Simulation summary

When MnBC (space group P-6m2) is calculated with SevenNet-l3i5 (machine-learned potential) (remark: doubtful: it relaxed to a cell whose proportions differ from the given one's by over 8%), the volume is 7.7 Å3/atom.
When TiHfMg2O6 (space group I4mm) is calculated with SevenNet-0 (machine-learned potential), the volume is 13.6 Å3/atom.
We ran PBEsol on Ta3Ga2 (space group P4/mbm) and found that its volume is 16.2 Å3/atom.
We ran PBEsol on Al9Nb3Ti4 (space group P4/mmm) (-1% equibiaxial strain in (001)) and found that its volume is 15.8 Å3/atom.
When PtNiF6 (space group R-3) (+0.75% equibiaxial strain in (0001)) is calculated with LDA, the volume is 11.1 Å3/atom. In the lab, unstrained PtNiF6 (R-3) shows a volume of 12.00 Å³/atom (diffraction).
When W2ZnCdO8 (space group P2) is calculated with PET-MAD-S 1.6 (machine-learned potential), the volume is 11.7 Å3/atom.
We ran PBEsol on Fe2TaB4 (space group Immm) and found that its volume is 8.4 Å3/atom.
When S (space group P3121) is calculated with r2SCAN, the volume is 26.9 Å3/atom. When S (Fddd) is measured, the volume is 26.15 Å³/atom (293 K, diffraction).
We ran PBE on Nb3B4 (space group Immm) (-1% equibiaxial strain in (001)) and found that its volume is 10.3 Å3/atom. In experiments on unstrained Nb3B4 (Immm), the volume is 10.97 Å³/atom (diffraction).
When Hf3SrO6 (space group R32) is calculated with MACE-MPA-0 (machine-learned potential), the volume is 13.0 Å3/atom.
When Ti2Hf3Ge3 (space group P63/mcm) is calculated with PET-OMat-S (machine-learned potential), the volume is 17.8 Å3/atom.
We ran MACE-MPA-0 (machine-learned potential) on MnCoAl2 (space group P4/mmm) (-1.2% biaxial strain in the (110) plane) and found that its volume is 12.1 Å3/atom.
When NbLi4O4 (space group I4/m) (+0.5% equibiaxial strain in (001)) is calculated with PET-OMAD-S (machine-learned potential), the volume is 10.6 Å3/atom.
When Zn2CdS3 (space group P3m1) is calculated with TPSS, the volume is 21.7 Å3/atom.
When AlBiSe3 (space group R3c) is calculated with PBE+D3(BJ), the volume is 24.8 Å3/atom.
When Sc3Al2N5 (space group R-3m) (-1% uniaxial strain along [0001]) is calculated with PET-MAD-S 1.6 (machine-learned potential), the volume is 10.0 Å3/atom.